calcium molybdenum oxide in I4$_{1}$/amd, neutral vacant Ca site, 48-atom cell by r²SCAN+rVV10 -> theoretical widest gap near the Fermi level 4.003 eV, theoretical gap between filled and empty levels 0.047 eV; vs experiment: undoped CaMoO4 (I41/a): band gap = 4.76 eV (single crystal, optical absorption edge)
Co3In2O8 in C2/m, (110) surface, 14.8 Å film by r²SCAN+rVV10 -> density of states within about 0.2 eV of the Fermi level 0.305 states/eV per atom, spin polarisation near the Fermi level -93.03 %, largest spin moment on one atom 1.881 μB
Ti$_{6}$NO in R-3, substitutional C on the O site, 1 in 4 by DFT (r2SCAN) -> lattice constant a 5.134 Å, lattice constant c 14.48 Å, mean distance from the doped site to its 6 nearest neighbours 2.101 Å, change in volume per atom 0.704 %
bcc vanadium metal, (111)-oriented surface, 7.7 Å film by HSE12 (remark: doubtful: it includes the strain energy of another functional's geometry) -> surface energy 2.8 J/m2; vs experiment: V (bcc, Im-3m): mean surface energy = 2.5 J/m²
CrRu2 in P63/mmc, (10-10) surface, 7.1 Å film by DFT (r2SCAN) (remark: doubtful: it includes the strain energy of another functional's geometry) -> surface energy 2.5 J/m2
Nb$_{2}$Ge in I4/mcm, substitutional Hf on the Nb site, 1 in 16 by TM (remark: doubtful: it includes the strain energy of another functional's geometry) -> substitution energy -0.4 eV
Ra$_{2}$MgF$_{6}$ in I4/mmm, (100)-oriented surface, 4.1 Å film by hybrid DFT (HSE06) -> mean distance to the nearest neighbour 2.248 Å, distance between the film's outermost nuclei 4.376 Å, shortest distance between two atoms 1.899 Å
ScSb5Se6Te3 in Cm, sheet, 1 layer by r²SCAN+D3(BJ) -> cleavage energy 0.3 J/m2
ε-Ti2N in P42/mnm, K substituting for Ti, 1 in 16 by hybrid DFT (HSE06) -> density of states within about 0.4 eV of the Fermi level 0.400 states/eV per atom
ordered Ga$_{0.5}$Al$_{0.5}$Sb in I-42d, (110)-oriented surface, 8.7 Å film by PET-OMAD-S+D3(BJ) (machine-learned potential) -> surface energy 0.8 J/m2
Ti$_{3}$Ir$_{2}$Si$_{3}$ in Cmcm by r²SCAN+SOC -> density of states within about 0.4 eV of the Fermi level 0.611 states/eV per atom
TiPt5P in P4/mmm, neutral Ti-on-P antisite, 28-atom cell, from the pure elements by hybrid DFT (HSE06) (remark: doubtful: it includes the strain energy of another functional's geometry) -> defect formation energy -0.7 eV
Ta3Mo13 in Amm2, Nb substituting for Ta (site 1 of 2), 1 in 6 by DFT (r2SCAN) -> density of states within about 0.4 eV of the Fermi level 0.493 states/eV per atom
Mg3Y3PtAgAl in P-6 by DFT (PBEsol) -> density of states within about 0.4 eV of the Fermi level 0.693 states/eV per atom
Hf$_{2}$MoGa$_{5}$ in I4/mmm, neutral N interstitial, 32-atom cell by hybrid DFT (HSE06) -> density of states within about 0.4 eV of the Fermi level 0.367 states/eV per atom
V$_{4}$AgS$_{8}$ in I-4m2 by DFT-LDA -> density of states within about 0.4 eV of the Fermi level 0.905 states/eV per atom
NbS2Br2 in C2/m, sheet, 1 layer by r²SCAN+D3(BJ) -> electron affinity 4.0 eV
Ag$_{2}$InSe$_{2}$S in Cc, substitutional Ga on the In site, 1 in 6 by hybrid DFT (HSE06) -> density of states within about 0.4 eV of the Fermi level 0.458 states/eV per atom
Ta8Ni3Pt in P422 by DFT (r2SCAN) -> transverse speed of sound in a polycrystal 2.563 km/s, elastic Debye temperature 338.7 K
HfTiV$_{2}$Ge$_{2}$ in Cmcm by DFT (PBEsol) -> density of states within about 0.4 eV of the Fermi level 0.629 states/eV per atom
CdHg$_{2}$ZnS$_{4}$ in P3m1, (11-20)-oriented surface, 4.0 Å film by r²SCAN+rVV10 (remark: doubtful: it includes the strain energy of another functional's geometry) -> surface energy 0.4 J/m2
In$_{5}$GaP$_{2}$Sb$_{4}$ in Pmm2, neutral interstitial Ga, 24-atom cell, from the pure elements by DFT (PBEsol) (remark: doubtful) -> defect formation energy 1.0 eV
In$_{8}$Te$_{4}$Se$_{3}$S in P3m1, substitutional Br on the Te site (site 1 of 4), 1 in 12 by MACE-MPA-0+D3(BJ) (machine-learned potential) -> substitution energy -0.9 eV
Rh$_{5}$In$_{7}$ in I4mm, neutral vacant In site (site 2 of 3), 36-atom cell by DFT (PBEsol) -> density of states within about 0.4 eV of the Fermi level 0.607 states/eV per atom
Hg$_{2}$Zn$_{2}$S$_{3}$Se in Cm, neutral interstitial S, 32-atom cell by DFT (r2SCAN) -> theoretical widest gap near the Fermi level 0.724 eV, theoretical gap between filled and empty levels 0.724 eV
NiAgCu$_{2}$Al$_{6}$ in P3m1 by r²SCAN+rVV10 -> density of states within about 0.2 eV of the Fermi level 0.245 states/eV per atom
RuBiAs in P2$_{1}$/c, (010)-oriented surface, 12.9 Å film by SG4 -> work function 4.3 eV
Tl$_{2}$PdClBr$_{3}$ in Amm2, neutral vacant Tl site, 28-atom cell, from the pure elements by SCAN (remark: doubtful: it includes the strain energy of another functional's geometry) -> defect formation energy 2.4 eV
Sr$_{3}$PdCu in P2$_{1}$/m, (010)-oriented surface, 8.3 Å film by r²SCAN+rVV10 -> density of states within about 0.2 eV of the Fermi level 0.581 states/eV per atom
CsNaLi$_{4}$Bi$_{2}$ in P3m1 by TASK -> mean electron mass 0.24 m_e
Mg7In4Sn in P-3m1, neutral Mg-on-In antisite (site 1 of 2), 48-atom cell, from the pure elements by DFT (PBEsol) -> defect formation energy 0.2 eV
Ta$_{3}$VN$_{4}$ in P-6m2, neutral vanadium-on-Ta antisite defect (site 2 of 2), 32-atom cell, from the pure elements by MS-B86bl -> defect formation energy -0.1 eV